ZrSn3C4 [P-43m], +1.5% uniaxial deformation along [001], cell otherwise fixed; DFT (PBEsol); static k value 16.4
cadmoselite (cadmium(II) selenide); DFT (PBEsol); bulk elastic modulus 53 GPa; vs experimental value: bulk modulus 53 GPa (wurtzite)
ordered ZnGe1.5Sn1.5O4 [P4mm]; r2SCAN+rVV10 (remark: doubtful: it includes the strain energy of another functional's geometry); ΔEf -1.24 eV atom⁻¹
BaPbZr2O6 [P4/mmm]; DFT (r2SCAN) (remark: doubtful: it includes the strain energy of another functional's geometry); relative total energy (Amm2 phase taken as zero) 20.05 meV/atom